DFT results

| formula | space group | case | expt. | theory | remark | result |
|---|---|---|---|---|---|---|
| rhombohedral In3Ga2AsSb4 | R3m | (0001)-plane biaxial strain: -0.5% | - | r2SCAN | - | cell volume per atom 31.1 Å^3/atom |
| tetragonal UGeS | P4/nmm | - | - | r2SCAN | - | magnetization M 0.82 Bohr magnetons per atom |
| Ir3Co4Rh | P4mm | - | - | MACE-MPA-0 (machine-learned potential) | - | minimum optical phonon frequency ω_min at the Γ point (imaginary modes negative) 65.26 cm^-1 |
| trigonal Ti4Al2CN | P-31m | at 10 GPa | - | r2SCAN | - | calculated band gap 0.00 eV |
| tetragonal Cd4SSe2Te | I-42m | - | - | AM05 | - | incompressibility 52 GPa |
| monoclinic VMoB3 | C2/m | - | - | HSE06 | - | mean density of states in a window of roughly ±0.4 eV centred on EF 0.288 states/eV per atom |
| monoclinic ScAlTa2O8 | P2 | - | - | PBEsol | - | cell volume per atom 10.8 Å^3/atom |
| rhombohedral La2FeTe | R-3m | - | - | LDA | - | calculated band gap 0.00 eV |
| rhombohedral BeHgZn2Se4 | R3m | - | - | r2SCAN | - | lattice constant a 3.988 angstrom; cell parameter along the c axis 39.86 angstrom; crystallographic density Dx 5.954 g/cc; nearest-neighbor distance averaged over all atoms 2.393 angstrom; shortest Be–neighbor distance in the first coordination shell 2.214 angstrom; longest Be bond length in the first coordination shell 2.388 angstrom |
| Sn4SO7 | R3 | +1.5% shear strain between [0001] and [1-100] | - | PBEsol | - | ΔE vs. the undeformed cell 0.628 meV per atom; shear stress 1.110 GPa |
| InLaAu2Zn2 | C2/m | - | - | PBEsol | doubtful: it relaxed to a cell whose proportions differ from the given one's by over 8% | mean density of states in a window of roughly ±0.2 eV centred on EF 0.514 states/eV per atom; Voigt–Reuss–Hill shear modulus 29.11 GPa; Young's modulus (Voigt–Reuss–Hill average) 78.76 GPa; elastic stiffness c11 149.2 GPa; elastic stiffness c12 81.29 GPa; elastic stiffness c13 68.33 GPa |
| hexagonal CaPtO3 | P63mc | - | CaPtO3 (Cmcm): volume = 11.40 Å³/atom (diffraction) | r2SCAN | - | cell volume per atom 14.2 Å^3/atom |